DFT results

- RbCaF3 [Pm-3m]: BEEF-vdW cell volume per atom 19 A^3/atom [observed: volume = 17.56 Å³/atom (diffraction)]
- cubic BaF$_2$ [Fm$\bar{3}$m, #225]: r2SCAN-L formation energy -4.0 eV per atom [observed: formation enthalpy = -1207.1 kJ/mol (298 K)]
- CdIn2S4 [Fd-3m]: r2SCAN+D4 static dielectric constant 12 [observed: static permittivity = 17]
- tetragonal LaOCl [P4/nmm], on the r2SCAN structure: B3LYP calculated minimum direct energy gap 6.09 eV